| Formula | Space group | Functional | Formation energy [eV/atom] | measured |
|---|---|---|---|---|
| C14 YOs2 | P63/mmc | r²SCAN | -0.33 | formation enthalpy -74.4 kJ/mol (powder, direct synthesis calorimetry at 1473 K) |
| orthorhombic LuPdGa2 | Cmcm | r²SCAN | -0.82 | - |
| Tl2MgCl4 | I4/mmm | r2SCAN+rVV10 | -1.65 | - |
| orthorhombic PNS2 | C222_1 | r2SCAN+rVV10 | -0.17 | - |
| orthorhombic MgRhIr2 | Imm2 | r²SCAN | -0.29 | - |
| monoclinic LiZnI5 | Cm | r²SCAN | -0.65 | - |
| trigonal Sc2Ir3Al | P-3m1 | r²SCAN | -1.09 | - |
| ThGe2O6 | R32 | r²SCAN | -2.36 | - |
| LuBr3 | R-3 | HSE06+D3 | -2.03 | - |
| orthorhombic ScHfGaGe3 | Amm2 | r²SCAN | -0.54 | - |
| tetragonal BaEuS6 | P-4 | r²SCAN | -1.22 | - |
| tetragonal Li2Pd5Pb | P4/mmm | r²SCAN | -0.33 | - |